{"compound": "ordered In0.5Ga0.5N", "space_group": "Cm", "system": "-1.5% [001] uniaxial strain", "method": "DFT (PBEsol)", "volume [Å³/atom]": 13.2}
{"compound": "CdO", "space_group": "Fm-3m", "method": "r2SCAN meta-GGA", "volume [Å³/atom]": 13.2, "observed": "volume 12.94 Å³/atom (diffraction)"}
{"compound": "barium copper oxide (BaCu2O2)", "space_group": "I41/amd", "system": "(100) plane strained biaxially by -3%", "method": "r2SCAN meta-GGA", "volume [Å³/atom]": 16.0, "observed": "unstrained BaCu2O2 (I41/amd): volume 16.48 Å³/atom (diffraction)"}
{"compound": "silver copper oxide (AgCu3O2)", "space_group": "R-3m", "system": "P = 8 GPa", "method": "DFT (PBEsol)", "volume [Å³/atom]": 12.8}
{"compound": "cobalt tin hydride (CoSnH3)", "space_group": "Cmcm", "system": "+3% [001] uniaxial strain", "method": "PBE+D3(BJ)", "volume [Å³/atom]": 10.2}
{"compound": "NaBiTi2O6", "space_group": "R3", "system": "+0.8% uniaxial strain along [0001]", "method": "PET-MAD-S 1.6 (machine-learned potential)", "volume [Å³/atom]": 11.8}
{"compound": "InAl4GaN6", "space_group": "P3m1", "system": "+3% biaxial strain in the (10-10) plane", "method": "DFT-LDA", "volume [Å³/atom]": 11.6}
{"compound": "Gd2Zr2O7", "space_group": "Fd-3m", "method": "PBE+U", "volume [Å³/atom]": 13.7}
{"compound": "intermetallic Ni2Cu2Al", "space_group": "I4/mmm", "method": "SevenNet-l3i5 (machine-learned potential)", "remark": "doubtful: it relaxed to a cell whose proportions differ from the given one's by over 8%", "volume [Å³/atom]": 11.7}
{"compound": "Sn2Si4C5Ge", "space_group": "Pm", "system": "-1.2% [100] uniaxial strain", "method": "r2SCAN meta-GGA", "volume [Å³/atom]": 13.2}
{"compound": "cubic perovskite BTO", "method": "DFT-LDA", "volume [Å³/atom]": 12.3, "observed": "volume 13.61 Å³/atom (diffraction)"}
{"compound": "barium lanthanum tantalum oxide (Ba2LaTaO6)", "space_group": "P4/mmm", "method": "DFT (PBEsol)", "volume [Å³/atom]": 16.3}